Computed values

GGA-PBE run on orthorhombic MnFeCoPd (space group #38), (001)-plane biaxial strain: +3%, cell clamped out of plane finished: electronic DOS in a window of about ±0.2 eV centered on the Fermi energy = 0.842 states/eV per atom, spin polarisation near the Fermi level = -61.72 %, maximum local spin moment = 3.680 μB, elastic strain energy = 24.12 meV per atom, mean in-plane stress σ∥ (positive = tensile) = 9.032 GPa
WC run on monoclinic ordered MoSe0.25Te1.75 (space group #6), +3% (001) biaxial strain finished: reciprocal of the direction-averaged inverse hole effective mass = 1.415 m_0
r²SCAN run on monoclinic Sc5In2N7 (space group #12) finished: average volume per atom = 12 Å³/atom
GGA-PBE run on GdScTe2 (space group R-3m), -1.6% uniaxial strain along [1-100] finished: total magnetic moment per atom = 1.7 μB per atom
PBE+D3(BJ) run on trigonal HfTiSn3S5Se5 (space group #156) finished: calculated density = 5.490 g/cc, nearest-neighbor distance averaged over all atoms = 2.600 Å, a-axis length = 3.681 Å, unit-cell parameter c = 29.32 Å, Ti-site bond length averaged over the 6 nearest neighbours = 2.487 Å
GGA-PBEsol run on TiTaAl2 (space group I4/mmm) finished: electronic DOS in a window of about ±0.2 eV centered on the Fermi energy = 0.613 states/eV per atom, Fermi-surface average of vF = 4.355 10⁵ m/s
MACE-MPA-0 (machine-learned potential) run on monoclinic Co3Pd (space group #12) finished: VRH shear modulus G = 93.05 GPa, modulus of elasticity (Hill average) = 238.4 GPa, isotropic Poisson ratio (VRH) = 0.281, longitudinal sound velocity vl (polycrystalline) = 5.633 km s⁻¹, speed of sound (shear waves, polycrystal) = 3.109 km s⁻¹, θD from elastic constants = 447.9 K
GGA-PBEsol run on trigonal ordered Mg0.5Zn0.5O (space group #156), 50% unlike-species pairs, P3m1 ordering finished: average volume per atom = 12 Å³/atom
MEAM (force field) run on monoclinic Fe6Co (space group #12), -1.5% axial strain in the [001] direction finished: average volume per atom = 12 Å³/atom
WC run on SnSSe, 2D form finished: theoretical minimum direct band gap = 1.355 eV
PET-OMAD-S+D3(BJ) (machine-learned potential) run on Si2N2O (space group Cmc21), -3.6% biaxial strain in the (010) plane finished: elastic strain energy = 27.41 meV per atom, mean in-plane stress σ∥ (positive = tensile) = -10.63 GPa
GGA-PBEsol run on monoclinic ordered Sn0.5GeSi1.5N4 (space group #6), under 15 GPa pressure finished: average volume per atom = 11 Å³/atom
GGA-PBEsol run on ZrAl3-type Pd3Tl (space group #139), +0.5% (110) biaxial strain finished: theoretical E_gap = 0.0 eV
LDA run on rhombohedral ZrCrN2 (space group #166) finished: theoretical E_gap = 0.0 eV
optB86b-vdW+U run on cubic ordered Ba0.5Sr0.5ZrO3 (space group #225) (remark: doubtful) finished: reciprocal of the direction-averaged inverse hole effective mass = 1.228 m_0
SevenNet-0 (machine-learned potential) run on tetragonal ordered Ge0.125Si0.875 (space group #121), -1.5% (001) biaxial strain finished: average volume per atom = 20 Å³/atom
GGA-PBEsol run on trigonal InGa2P3 (space group #156) finished: a-axis length = 3.945 Å, unit-cell parameter c = 9.709 Å, calculated density = 4.406 g/cc, nearest-neighbor distance averaged over all atoms = 2.380 Å, distance from gallium to the closest atom in its first coordination shell = 2.344 Å, longest center-to-vertex distance in the Ga coordination polyhedron = 2.397 Å
GGA-PBEsol run on 2H-ZnS finished: average volume per atom = 19 Å³/atom [lab value: volume 19.81 Å³/atom (diffraction)]
vdW-DF-C09 run on 3R-WS2, (0001)-plane biaxial strain: -3.6%, cell clamped out of plane finished: theoretical E_gap = 0.8 eV [lab value: unstrained WS2 (3R, R3m): optical gap 2.07 eV]
LDA run on hexagonal NaZn2 (space group #191) (remark: doubtful) finished: Fermi-surface average of vF = 8.881 10⁵ m/s
HSE06@PBE run on PbF2 (space group Fm-3m) finished: theoretical E_gap = 5.7 eV [lab value: band gap 5.0 eV (cubic)]
GGA-PBE run on tetragonal ordered PbS0.5Se0.5 (space group #123), -1.2% (001) biaxial strain finished: theoretical minimum direct band gap = 0.269 eV [lab value: unstrained PbS0.5Se0.5 (alloy, Fm-3m): band gap 0.33 eV (300 K)]
PBEsol0 run on trigonal GaInBN3 (space group #156) finished: theoretical minimum direct band gap = 2.678 eV
GGA-PBE run on ordered Zr0.5Ti0.5SSe, 2D form (remark: doubtful: the gap is so narrow that the bands may be crossed or inverted) finished: theoretical minimum direct band gap = 0.274 eV
GGA-PBE run on orthorhombic Sr2PdO3 (space group #71), +3.6% (001) biaxial strain finished: a-axis length = 3.715 Å, b-axis length = 4.178 Å, unit-cell parameter c = 12.69 Å, calculated density = 5.561 g/cc, nearest-neighbor distance averaged over all atoms = 2.183 Å, distance from strontium to the closest atom in its first coordination shell = 2.434 Å [lab value: Sr2PdO3 (orthorhombic Sr2CuO3 type, Immm): a = 3.978, b = 3.531, c = 12.824 Å (295 K, powder XRD, on the paper's own axes); unstrained Sr2PdO3 (Immm): density 6.06 g/cm³ (X-ray density, X-ray powder diffraction)]
SCAN run on rhombohedral CdBe4Au3 (space group #146) (remark: doubtful: it includes the strain energy of another functional's geometry) finished: formation enthalpy = -0.2 eV per atom
vdW-DF-C09 run on tetragonal Ba2AlTaO6 (space group #123), +1% (100) biaxial strain finished: CBM effective mass = 0.40 m_0
PET-OMat-S (machine-learned potential) run on tetragonal RuCuAl2 (space group #123), -1% (100) biaxial strain finished: elastic strain energy = 2.120 meV per atom, mean in-plane stress σ∥ (positive = tensile) = -2.568 GPa
LDA run on tetragonal TlAlTe2 (space group #140) (remark: without LO-TO splitting) finished: highest phonon wavenumber at q = 0 (without LO–TO splitting) = 336 cm^-1
PET-OMAD-S (machine-learned potential) run on hexagonal ordered Ta0.5Nb0.5C (space group #187) finished: average volume per atom = 11 Å³/atom
GGA-PBEsol run on cubic perovskite SrRuO3 finished: electronic DOS in a window of about ±0.2 eV centered on the Fermi energy = 0.567 states/eV per atom, spin polarisation near the Fermi level = 7.15 %, maximum local spin moment = 0.796 μB, relative energy vs. the Imma polymorph = 32.17 meV per atom [lab value: SrRuO3 (Pnma): ordered moment 1.4 μB (for Ru, at a low temperature, by neutron diffraction, on a powder)]
r²SCAN run on monoclinic In3Cu5O4 (space group #8) finished: average volume per atom = 16 Å³/atom